compound & space group & experiment & functional & result \\
\hline
L10 VPt & - & volume 14.08 Å³/atom (diffraction) & MACE-MPA-0 (machine-learned potential) & cell volume per atom 14 Å3/atom \\
ThSnSe3 & P21/m & - & GGA-PBEsol & K0 48 GPa \\
TiNbPt10 & C2/m & - & r²SCAN & ΔHf -0.6 eV per atom \\
C4H4BI3N2 & P-1 & - & DFT-LDA & effective mass of electrons 3.16 m_e \\